Calculated properties

When NaTaO2 [P63/mmc] (temperature: 300) is calculated with r²SCAN, the lattice thermal conductivity along the most conductive direction at room temperature (BTE, r2SCAN) is 65.88 W/(m·K), the isotopically pure average lattice thermal conductivity at room temperature (r2SCAN, BTE) is 46.31 W/(m·K), the relative weight of four-phonon processes in the scattering of heat-conducting phonons at room temperature (r2SCAN Boltzmann transport) is 5.0 %, the mean free path above which phonons carry half of the heat at room temperature (Boltzmann transport, r²SCAN) is 70.2 nm, the a-axis lattice thermal conductivity at room temperature (r2SCAN, phonon BTE) is 65.88 W/(m·K) and the κ_ph(300 K) parallel to b from the Peierls–Boltzmann equation at the r²SCAN level is 65.88 W/(m·K).
When the (101̄4) face of hR24-WB₃ is calculated with r²SCAN, the WF is 4.9 eV.
We ran r²SCAN on monoclinic Th₃PoO₈ [Cm] and found that its E_form is -3.4 eV/atom.
We ran r²SCAN, for the best-conducting or the mean polarisation on Sr4IrIn [C2/c] and found that its lowest plasmon energy for the most conductive or the average polarisation is 8.41 eV.
We ran the Boltzmann equation for a metal (on r²SCAN's electron-phonon coupling, with PBEsol's spin-orbit correction) on tetragonal TaIr₂ [I4₁/amd] (spin-orbit: if heavy) and found that its ρ_ph(300 K) from r2SCAN with any SOC correction is 37.55 uOhm cm, its r2SCAN electron-phonon resistivity at room temperature in the lowest-resistivity direction, including any SOC correction is 27.64 uOhm cm, its resistivity anisotropy ρ_max/ρ_min (r2SCAN, with any spin-orbit correction) is 4.80, its r2SCAN electron mean free path at room temperature, including any spin-orbit correction is 7.1 nm, its τ_Drude(300 K) is 14.0 fs and its r2SCAN resistivity of a square wire of width 8 nm at room temperature, including any spin-orbit correction is 41.1 uOhm cm.
We ran HSE06, on the structure from r²SCANh, of the electrons alone, at long wavelengths on trigonal YTiTaO₆ [P3] and found that its HSE06 refractive index is 2.066 and its HSE06 birefringence is 0.240.
We ran r²SCAN+rVV10 on rhombohedral HgZnBr₄ [R3̄m] and found that its E_form is -0.7 eV/atom.
When hexagonal La₃Rh₉SiB₅ [P6̄m2] (spin-orbit: if heavy) is calculated with linear response in r²SCAN, the electron-phonon coupling constant is 0.48.
When Sr2LaGaV2O9 [C2] is calculated with r²SCANh, the atomic volume is 12 Å^3/atom.
When orthorhombic Y₃Ni₂Be₃Si₃ [Imm2] is calculated with r²SCAN, the volumetric mass density is 4.70 g/cc, the formation energy with respect to competing phases is 59 meV per atom, the cohesion energy is 4.92 eV/atom and the N(E_F) is 0.50 per eV per atom.
When orthorhombic Cs₅NiO₄ [Pbca] is calculated with r²SCAN+U, the bulk modulus is 18 GPa.
We ran Boltzmann equation in PET-MAD, on a structure that the potential relaxed and DFT didn't on orthorhombic ZnInAl₂As₃Se [Pmm2] (temperature: 300) and found that its relative coherence contribution to the lattice thermal conductivity at room temperature (BTE, machine-learned potential) is 0.43 %, its MLIP-BTE ratio of four-phonon to total scattering for heat-conducting modes at room temperature is 9.6 %, its κ-weighted median phonon MFP (MLIP, BTE, 300 K) is 210.8 nm, its MLIP lattice thermal conductivity in the a direction at room temperature from the phonon BTE is 16.67 W/(m·K), its MLIP-BTE κ_l ∥ b at room temperature is 15.85 W/(m·K) and its c-axis κ_lat at room temperature from Boltzmann transport with a machine-learned force field is 12.00 W/(m·K).
When orthorhombic TiOBrF [Cmcm] is calculated with r²SCAN+rVV10, the volumetric mass density is 3.75 g/cc, the formation energy with respect to competing phases is 7 meV per atom and the cohesion energy is 5.37 eV/atom.
When orthorhombic LaSc₂IrTe₆ [Cmc2₁] is calculated with HSE06, the HSE06 frequency of the most intense IR mode is 200 cm⁻¹, the band strength A of the most intense infrared absorption with the HSE06 hybrid functional is 1140 km/mol per formula unit, the volume-normalised total infrared band strength at the HSE06 level is 9.82 km/mol per Å³, the strongest IR line intensity normalized to the sum of all IR intensities, calculated with HSE06 is 35 % and the HSE06 maximum zone-center phonon frequency without the non-analytical term correction is 238 cm⁻¹.
We ran r²SCANh on monoclinic Rb₄NaLu₃Ta₂O₁₂ [P2] and found that its static relative permittivity is 12.
We ran r²SCAN on tetragonal W₂Re₂Al₃ [I4/mmm] and found that its bulk modulus is 234 GPa.
When orthorhombic CaRuO₄ [Pbcn] is calculated with HSE06, the MFP below which phonons contribute 50% of κ_lat at room temperature (HSE06, BTE) is 10.7 nm and the four-phonon scattering fraction for heat-carrying phonons at room temperature (BTE, HSE06) is 9.5 %.
When Gd3Y13O24 [P1] is calculated with Meep, on r²SCAN with the gap of HSE06, the wire-grid polarizer extinction ratio at 193 nm is 7.1 dB and the WGP transmittance at 193 nm is 58 %.
When CuHgInTe3 [P2221] (temperature: 300) is calculated with GGA-PBEsol, the PBEsol-BTE ratio of four-phonon to total scattering for heat-transporting modes at room temperature is 30.3 % and the mean free path at which the normalised cumulative κ_ph reaches 0.5 at room temperature in PBEsol BTE calculations is 61.6 nm.
We ran r²SCAN on W5PtC4 [P-6m2] and found that its atomic volume is 12 Å^3/atom.
We ran r²SCAN on rhombohedral Ac₃ThBi₄ [R3̄m] and found that its λ⟨ω²⟩ is 21 meV² and its α²F-weighted log-average phonon energy from r2SCAN is 9.3 meV.
We ran Boltzmann equation in r²SCAN+rVV10 on trigonal DySi₃O [P3̄m1] (temperature: 300) and found that its average κ_L at room temperature (BTE, r2SCAN) is 18.06 W/(m·K), its vdW-corrected r2SCAN phonon thermal conductivity κ_ph in the direction of poorest heat conduction at room temperature is 4.94 W/(m·K), its lattice thermal conductivity anisotropy κ_max/κ_min at room temperature (dispersion-corrected r2SCAN) is 5, its r2SCAN+vdW average phonon linewidth-to-frequency ratio at room temperature is 0.7 % and its fractional contribution of intermode tunnelling to κ_ph at room temperature from the phonon Boltzmann equation in r2SCAN is 1.52 %.
We ran r²SCAN on rhombohedral LuTiN₂ [R3̄m] and found that its volumetric mass density is 9.29 g/cc, its formation energy with respect to competing phases is 86 meV per atom, its cohesion energy is 6.54 eV/atom and its N(E_F) is 0.34 per eV per atom.
When tetragonal Pt₅HgZn₄ [P4/m] is calculated with r²SCAN, the net magnetic moment μ is 0.0 μB per atom.
When tetragonal KNaTaWO₆ [P4bm] is calculated with phonons alone in r²SCAN, at 300 K, the electron MFP at room temperature from r²SCAN is 11.9 nm.
We ran r²SCAN on the (101̄1) face of hexagonal Ti₃GaC₂ [P6₃/mmc] and found that its surface formation energy is 2.3 J m⁻².
We ran r²SCAN+rVV10 on K2Cu2SeS [P-6m2] and found that its calculated Kane energy at the minimum direct band gap is 1.58 eV.
When triclinic MoO₃ [P1̄] is calculated with rev-vdW-DF2, the atomic volume is 14 Å^3/atom. Measurements on MoO3 (Pnma) find a volume of 12.68 Å³/atom (diffraction).
We ran perturbation theory for the dielectric response (r²SCAN) on tetragonal Ba₂Ca₂Sb₂O [I4/mmm] and found that its high-frequency relative permittivity used in polaron modelling is 8.00.
We ran r²SCAN on cubic Sc₃Ru₄In [Im3̄m] and found that its atomic volume is 16 Å^3/atom.
We ran r²SCAN on orthorhombic Ti₃Ni₁₁H₂ [Cmmm] and found that its net magnetic moment μ is 0.0 μB per atom.
When PdPb [P63/mmc] is calculated with r²SCAN, quasi-harmonic to first order, the mean linear thermal expansion coefficient at room temperature from r2SCAN is 15.0 ppm/°C, the mean linear CTE (300–1000 K, r2SCAN) is 15.3 ppm/°C, the mode-averaged Grüneisen parameter at room temperature calculated with the r²SCAN functional is 2.17 and the r2SCAN thermal pressure coefficient at room temperature is 4.04 MPa/K.